Simulation summary

According to LDA, C15 Laves phase BaPd2 (+2.4% biaxial strain in the (001) plane, other dimensions held) (remark: doubtful) has an average DOS within approximately ±0.2 eV of the Fermi level of 0.252 states/eV per atom.

At the PBEsol level, CrTiCN (space group Cm) (+3.6% biaxial strain in the (001) plane) shows an a of 5.243 angstrom, a unit-cell parameter b of 3.098 angstrom, a length of lattice vector c of 4.975 angstrom, a density of 5.542 g/cm³, an average nearest-neighbor distance of 2.092 angstrom and a minimum first-shell coordination distance d_min of Cr of 2.067 angstrom.

At the PET-OMat-S (machine-learned potential) level, A-La2O3 (+1% biaxial strain in the (0001) plane) shows a cell volume per atom of 17 Å³/atom. In experiments on unstrained La2O3 (Ia-3), the volume is 18.62 Å³/atom (diffraction).

According to rev-vdW-DF2, WMo2O6 (space group P3m1) has a hole conductivity effective mass (directional harmonic mean) of 0.509 m_e.

At the r²SCAN level, TaReS2Se2 (space group P-6m2) (remark: doubtful: it includes the strain energy of another functional's geometry) shows an enthalpy of formation of -0.6 eV atom⁻¹.

At the SevenNet-0 (machine-learned potential) level, GeBiSbTe4 (space group I-4m2) shows a cell volume per atom of 34 Å³/atom.

According to PBE, Li (space group Fm-3m) has a cell volume per atom of 20 Å³/atom. Measurements on it find a volume of 21.35 Å³/atom (diffraction).

According to vdW-DF, BaNiF4 (space group Cmc21) (+1.5% uniaxial strain along [100], other dimensions held) has a maximum spin magnetic moment on a single atom of 1.707 Bohr magnetons. In the lab, unstrained BaNiF4 (Cmc21) shows an ordered moment of 1.96 μB (for Ni, 4.2 K, powder neutron diffraction).